Simulation summary

| crystal | expt. | functional | lattice constant a [Å] | lattice constant b [Å] | lattice constant c [Å] | cell angle β [degrees] |
|---|---|---|---|---|---|---|
| foordite (SnNb2O6) | SnNb2O6 (C2/c): a = 17.12 Å (film, 20 nm, X-ray diffraction, on the paper's own axes) | revPBE+D3 | 17.142 | 4.895 | 5.592 | 91.07 |